{"formula": "KMo2AgC2", "sg": "P-6m2", "case": "neutral C vacancy, 24-atom cell", "xc": "DFT (PBE)", "mean outward relaxation of the nearest neighbours around the defect [Å]": -0.059, "displacement d_max of the most displaced host atom [Å]": 0.077}
{"formula": "Ta2AsP", "sg": "Pc, #7", "xc": "DFT (PBE)", "mean bond length at the As site for 6-fold coordination [Å]": 2.594, "mean bond length at the P site for 6-fold coordination [Å]": 2.576}
{"formula": "Al5InGa2N8", "sg": "Cm, #8", "xc": "DFT (PBEsol)", "theoretical bandgap [eV]": 2.68}
{"formula": "In6P5As", "sg": "C222, #21", "xc": "PET-OMat-S (machine-learned potential)", "bulk elastic modulus [GPa]": 56}
{"formula": "SnPtS4", "sg": "P-3m1, #164", "case": "Sb atom occupying a S lattice site (next to 3 Pt), 1 out of 16", "xc": "PET-OMat-S+D3(BJ) (machine-learned potential)", "substitution energy [eV]": 0.77}
{"formula": "silicon diselenide (SiSe2)", "sg": "I-42d, #122", "xc": "PET-OMat-S (machine-learned potential)", "average volume per atom [Å³/atom]": 27.8, "expt.": "SiSe2 (Ibam): volume = 28.25 Å³/atom (diffraction)"}
{"formula": "Li4PCl", "sg": "R-3m, #166", "xc": "LAK", "theoretical bandgap [eV]": 1.25}
{"formula": "Se", "sg": "P3121", "case": "S substituting for Se, 1 in 27", "xc": "PBE+D3(BJ)", "substitution energy [eV]": 0.01}
{"formula": "CsRbNa2Be2F8", "sg": "P3, #143", "xc": "DFT (PBEsol)", "CBM effective mass [m_e]": 0.58}
{"formula": "In2Ga2STe3", "sg": "P3m1, #156", "case": "Pb atom occupying an In lattice site (next to 1 In and 3 Te), 1 out of 8", "xc": "hybrid DFT (HSE06)", "remark": "doubtful", "net μ_spin per cell [μ_B]": 0.498, "max. atomic spin moment ms [μ_B]": 0.104}
{"formula": "InScN2", "sg": "Cm", "case": "(010) surface, 5.3 Å film", "xc": "r²SCAN+D3(BJ)-ATM", "electron affinity (EA) [eV]": 3.24}
{"formula": "AlIn3O6", "sg": "R3, #146", "xc": "DFT (PBE)", "⟨ε∞⟩": 4.664, "polarization-averaged long-wavelength refractive index": 2.160}
{"formula": "CdI2-type tin diselenide", "case": "nanosheet, thickness of 2 layers", "xc": "HSEsol", "theoretical bandgap [eV]": 1.24, "expt.": "bulk SnSe2 (1T layered hexagonal (trigonal), P-3m1): band gap = 1.0 eV (optical absorption)"}
{"formula": "m-zirconia", "case": "(001) surface, 10.4 Å thick film", "xc": "DFT (PBEsol)", "electron affinity (EA) [eV]": 3.53, "expt.": "ZrO2 (phase not stated): electron affinity = 2.5 eV"}
{"formula": "manganese antimonide (MnSb)", "case": "thin (11-20)-oriented layer, approx. thickness 8 Å, Ti instead of the outermost Mn", "xc": "DFT (PBE)", "total magnetic moment per atom [μB per atom]": 0.94}
{"formula": "Hf3SSe2Te3", "sg": "P3m1, #156", "case": "neutral Se on the S site, calculated in a cell of 36 atoms", "xc": "rev-vdW-DF2", "mean density of states in a window of roughly ±0.4 eV centred on EF [states/eV per atom]": 0.231}
{"formula": "In2AsBi", "sg": "P4mm, #99", "case": "nanosheet, thickness 1 layer", "xc": "DFT (LDA)", "mean density of states in a window of roughly ±0.2 eV centred on EF [states/eV per atom]": 0.298}
{"formula": "InAl3AsSb3", "sg": "R3m, #160", "xc": "PET-OMat-S+D3(BJ) (machine-learned potential)", "E_form [eV/atom]": -0.09}
{"formula": "rock salt magnesium selenide", "case": "(001) surface, 8.2 Å thick film", "xc": "rSCAN", "surface energy σ [J m-2]": 0.40}
{"formula": "rock-salt PbTe", "sg": "Fm-3m", "case": "(001) surface, 6.6 Å film", "xc": "RPBE", "valence band maximum below the vacuum level [eV]": 4.47, "expt.": "PbTe (Fm-3m): ionisation energy = 5 eV (photoemission threshold)"}
{"formula": "HZO (HfZrO4)", "sg": "P21/m, #11", "case": "neutral Hf vacancy defect, calculated in a cell of 24 atoms", "xc": "DFT (PBE)", "remark": "doubtful: the run may have ended in a false, metastable or unconverged electronic or spin state", "net μ_spin per cell [μ_B]": 2.036, "max. atomic spin moment ms [μ_B]": 0.511}
{"formula": "Ti2CN", "sg": "R-3m, #166", "case": "(11-20) surface, 4.5 Å thick film", "xc": "MACE-MPA-0 (machine-learned potential)", "surface energy σ [J m-2]": 3.41}
{"formula": "H2CdO2", "case": "P atom occupying an O lattice site in a sheet, x_P = 25%", "xc": "DFT (LDA)", "remark": "doubtful", "work function Φ [eV]": 2.81}
{"formula": "HfMoN2", "sg": "P-6m2, #187", "case": "(11-20) surface, 4.4 Å thick film", "xc": "DFT (PBEsol)", "average nearest-neighbor distance ⟨dNN⟩ [Å]": 2.083, "slab thickness between the outermost nuclei [Å]": 2.962, "minimum interatomic distance [Å]": 2.020}
{"formula": "W2MoN3", "sg": "Pmn21, #31", "xc": "PET-MAD-S 1.6 (machine-learned potential)", "shear modulus (VRH average) [GPa]": 121.8, "Young's modulus E in the Hill approximation [GPa]": 324.4}
{"formula": "hafnium ditelluride (HfTe2)", "sg": "P-3m1, #164", "case": "neutral Li in an interstitial position, +1.2% biaxial (0001) strain, 27-atom supercell, Te-rich conditions", "xc": "DFT (LDA)", "remark": "doubtful: it includes the strain energy of another functional's geometry", "formation enthalpy [eV]": -1.43}
{"formula": "RuNiGeSi", "sg": "P21, #4", "xc": "DFT (PBEsol)", "remark": "doubtful", "shear modulus (VRH average) [GPa]": 88.64, "Young's modulus E in the Hill approximation [GPa]": 232.1, "Poisson's ratio (Voigt–Reuss–Hill average)": 0.309, "isotropic aggregate VP [km/s]": 6.123, "polycrystalline transverse sound velocity [km/s]": 3.217, "θD from elastic constants [K]": 460.0}
{"formula": "CoPd", "sg": "C2/m, #12", "xc": "DFT (PBEsol)", "average volume per atom [Å³/atom]": 12.7}
{"formula": "lanthanum lutetium oxide (LaLuO3)", "sg": "P3m1, #156", "case": "(11-20) surface, 7.5 Å thick film", "xc": "revPBE", "remark": "doubtful: it includes the strain energy of another functional's geometry", "surface energy σ [J m-2]": 0.97}
{"formula": "InGaAlPAs2", "sg": "Pm", "xc": "DFT (PBEsol)", "theoretical bandgap [eV]": 0.65}
{"formula": "Li2NbBiO6", "sg": "R3, #146", "case": "Hf atom occupying a Bi lattice site, 1 out of 4", "xc": "DFT (PBEsol)", "substitution energy [eV]": -6.71}
{"formula": "CdZn4Se3Te2", "sg": "R3m, #160", "case": "(11-20) surface, 8.3 Å thick film", "xc": "DFT (PBEsol)", "valence band maximum below the vacuum level [eV]": 5.46}